At the r2SCAN+D3(BJ) level, Na2YInO4 (P2/m) (in the Na2YBiO4 lattice) (remark: without LO-TO splitting) shows a top optical phonon of 487 cm⁻¹.

According to r2SCAN, ScInW2N6 (Pm) ((100) plane strained biaxially by -1%) (remark: without LO-TO splitting) has a top optical phonon of 983 cm⁻¹.

According to r2SCAN, V3Ag (Pm-3n) (remark: doubtful; without LO-TO splitting) has a top optical phonon of 252 cm⁻¹.

When unstrained PbTe (rock salt, Fm-3m) is measured, the highest zone-centre phonon is 18 cm⁻¹ (5 K, optical spectroscopy). At the HSE06 level, rock-salt lead telluride (Fm-3m) (+3.6% uniaxial strain parallel to [111]) (remark: without LO-TO splitting) shows a top optical phonon of 23 cm⁻¹.

At the PET-MAD-S 1.6 (machine-learned potential) level, HfZrCN (Pmma) (remark: without LO-TO splitting) shows a top optical phonon of 702 cm⁻¹.

According to r2SCAN, Ga2Se2Te (I4_1md) ((110) plane strained biaxially by -3%) (remark: without LO-TO splitting) has a top optical phonon of 290 cm⁻¹.

According to MACE-MPA-0 (machine-learned potential), Ti4N (Cmmm) (remark: without LO-TO splitting) has a top optical phonon of 495 cm⁻¹.

At the PET-OMat-S (machine-learned potential) level, YInCu2Te4 (P2/m) (remark: without LO-TO splitting) shows a top optical phonon of 165 cm⁻¹.

At the PBEsol level, KHBr2 (R-3m) (-2.4% uniaxial strain parallel to [1-100]) (remark: without LO-TO splitting) shows a top optical phonon of 976 cm⁻¹.

According to HSE06, NiLa3O (Pm-3m) (remark: without LO-TO splitting) has a top optical phonon of 392 cm⁻¹.

According to PBEsol, CuCoPd2As2 (P-4m2) (remark: without LO-TO splitting) has a top optical phonon of 250 cm⁻¹.

According to PET-MAD-S 1.6 (machine-learned potential), ZnAl6SiN8 (P-42m) (remark: without LO-TO splitting) has a top optical phonon of 861 cm⁻¹.

Measurements on Sb2Te3 (rhombohedral, R-3m) find a highest zone-centre phonon of 165 cm⁻¹ (Raman spectroscopy). According to PET-OMat-S (machine-learned potential), antimony(III) telluride (Sb2Te3) (I4_1md) (remark: without LO-TO splitting) has a top optical phonon of 154 cm⁻¹.

According to r2SCAN, ZnBeSi2As4 (I-4) (remark: without LO-TO splitting) has a top optical phonon of 509 cm⁻¹.

According to r2SCAN, Nb10PbSi (C2/m) (remark: without LO-TO splitting) has a top optical phonon of 286 cm⁻¹.

According to HSE06, Pb2OSe (I-42d) (remark: without LO-TO splitting) has a top optical phonon of 281 cm⁻¹.

At the PET-OMat-S (machine-learned potential) level, NaLiSe (P4/nmm) (remark: without LO-TO splitting) shows a top optical phonon of 391 cm⁻¹.

According to PET-OMAD-S (machine-learned potential), ZrTiIr (Imma) (remark: without LO-TO splitting) has a top optical phonon of 330 cm⁻¹.

In experiments on Ge (diamond cubic, Fd-3m) at ambient pressure, the highest zone-centre phonon is 300.5 cm⁻¹ (300 K, micro-Raman spectroscopy). At the PBEsol level, diamond-cubic Ge (Fd-3m) (at 3 GPa) (remark: without LO-TO splitting) shows a top optical phonon of 300 cm⁻¹.

According to r2SCAN, GaInBi2 (R3m) (remark: without LO-TO splitting) has a top optical phonon of 177 cm⁻¹.

At the GFN1-xTB (tight binding) level, 1T-niobium diselenide (strained +1.8% in shear between [11-20] and [0001]) (remark: without LO-TO splitting) shows a top optical phonon of 273 cm⁻¹.

According to r2SCAN, Na3InI2Cl4 (P-1) ((001) plane strained biaxially by +1%) (remark: without LO-TO splitting) has a top optical phonon of 225 cm⁻¹.

According to SevenNet-l3i5 (machine-learned potential), HfMoGe (Pnma) ((100) plane strained biaxially by +4.5%) (remark: without LO-TO splitting) has a top optical phonon of 253 cm⁻¹.

As measured, GdVO4 (I41/a) has a highest zone-centre phonon of 830 cm⁻¹ (Raman). According to SevenNet-0 (machine-learned potential), GdVO4 (I41/a) (remark: without LO-TO splitting) has a top optical phonon of 776 cm⁻¹.

At the PBEsol level, TiFeCoGa (F-43m) (remark: without LO-TO splitting) shows a top optical phonon of 279 cm⁻¹.

At the PBEsol level, ScTiRu (P-62m) (remark: without LO-TO splitting) shows a top optical phonon of 293 cm⁻¹.

According to EAM (force field), AgNi2Co3 (P4/mmm) (remark: doubtful: it relaxed to a cell whose proportions differ from the given one's by over 8%; without LO-TO splitting) has a top optical phonon of 298 cm⁻¹.

At the PET-OMAD-S (machine-learned potential) level, Cu2IrZn (P4/mmm) (remark: without LO-TO splitting) shows a top optical phonon of 239 cm⁻¹.

At the PBEsol level, RuCoAl (Cmcm) (under biaxial strain of +1.6% in the (001) plane, other dimensions fixed) (remark: without LO-TO splitting) shows a top optical phonon of 404 cm⁻¹.

At the SevenNet-0 (machine-learned potential) level, GaSc2AlN4 (Pmmm) (remark: without LO-TO splitting) shows a top optical phonon of 742 cm⁻¹.

According to rVV10, LuScS2BrCl (Pmm2) (remark: without LO-TO splitting) has a top optical phonon of 326 cm⁻¹.

At the WC level, CsRbPdCl4 (Pmmm) (remark: without LO-TO splitting) shows a top optical phonon of 327 cm⁻¹.